Computed values

DFT-LDA predicts that the (010) SnGe₂STe₂ surface (Cm, no. 8) (4.2 Å thick) has an electron affinity (EA) of 4.09 eV.

DFT (PBEsol) gives Hf substituting for La in rhombohedral LaAlO3 (R-3c) (1 in 8) a computed largest gap near EF of 4.038 eV and a computed HOMO-LUMO gap of 0.000 eV. Experiment gives undoped LaAlO3 (R-3c) a band gap of 5.6 eV (single crystal, optical measurement).

DFT (PBEsol) predicts that bromine replacing sulfur (6-fold site) in a sheet of GeBi₂S₂Te₂ (1 out of 8) (remark: doubtful: the moment doesn't fit the electron count, so bands are partly filled on this k-mesh) has a total spin magnetic moment of the cell of 0.585 Bohr magnetons and a maximum local spin moment of 0.017 Bohr magnetons.

HSE06@PBE gives the (001) scheelite-type HfGeO₄ surface (5.3 Å thick) a computed min. direct gap of 5.266 eV.

DFT (r2SCAN) gives Zr substituting for Hf in HfFe2 (Fd-3m) (1 in 8) a DOS within ~0.4 eV of EF of 0.475 states/eV per atom, a spin polarization around the Fermi energy of -0.05 %, a total spin magnetic moment of the cell of 29.35 Bohr magnetons and a maximum local spin moment of 2.470 Bohr magnetons.

DFT-LDA predicts that a sheet of PtSe2 (remark: doubtful: the average over energy may be far from the value at the Fermi level itself, and can even change the other way) has a DOS within ~0.4 eV of EF of 0.015 states/eV per atom.

AM05 predicts that the Pt-Ni compound PtNi₃ (Cmmm, no. 65) has a DOS within ~0.4 eV of EF of 1.518 states/eV per atom, a spin polarization around the Fermi energy of -54.83 % and a maximum local spin moment of 0.760 Bohr magnetons.

DFT (PBEsol) predicts that the (110) B3 BeTe surface (17.8 Å thick) has a surface energy per unit area of 0.53 J m-2.

TPSS gives V₅B₂Si (Fmmm, no. 69) a DOS within ~0.4 eV of EF of 0.469 states/eV per atom.

DFT (PBEsol) gives the (100) gamma''-NbNi₃ surface (I4/mmm, no. 139) (3.6 Å thick) a surface energy per unit area of 2.89 J m-2.

RPBE gives WRe₂O₉ (tungsten rhenium oxide) (P4/mmm, no. 123) a DOS within ~0.4 eV of EF of 0.159 states/eV per atom.

DFT (PBEsol) predicts that the (100) ε-Cu₃Sn surface (Pmmn, no. 59) (8.5 Å thick) has a DOS within ~0.2 eV of EF of 0.268 states/eV per atom.